DFT results

| Compound | Symmetry | System | experiment | Method | Remark | Result |
|---|---|---|---|---|---|---|
| Pd5SnGe | P4/mmm | - | - | r²SCAN | - | resistivity from phonons at 300 K (in the basal plane) 12.84 μΩ cm; resistivity from phonons at 300 K (along c) 11.22 μΩ cm; electron-phonon coupling constant λ 0.129; electrons' mean free path at 300 K 24.27 nm |
| ordered Mg0.5Cd0.5SiSb0.5As1.5 | P1, #1 | - | - | r²SCAN | - | hole mass (harmonic mean over directions) 0.214 m_e; highest zone-centre vibration of the computed cell 377.7 cm⁻¹; energy of mixing from MgCdSi2As4 and MgCdSi2Sb4 in the I-4 structure 15.57 meV/atom |
| InGa2N2As | P3m1 | +1.2% biaxial strain in the (10-10) plane | - | HISS | - | volume 16.1 Å³/atom |
| CN6O | Pnma, #62 | - | volume 13.58 Å³/atom (150 K, diffraction) | HSE06+D3(BJ) | - | volume 14.0 Å³/atom |
| V6MoRh | Cmmm | - | - | r2SCAN-L | - | density of states within about 0.2 eV of the Fermi level 0.917 states/eV per atom |
| CaSc2Ir3 | P4/mmm | - | - | optB88-vdW | - | density of states within about 0.2 eV of the Fermi level 0.412 states/eV per atom |
| HgBe3S2Se2 | Pmm2, #25 | biaxially strained by +0.8% in the (001) plane | - | PBEsol | without LO-TO splitting | highest zone-center phonon frequency 586 cm-1 |
| LaPtAs | P6_3/mmc, #194 | - | - | SevenNet-0 (machine-learned potential) | - | lowest optical phonon at the zone centre (negative if imaginary) 22.32 cm⁻¹ |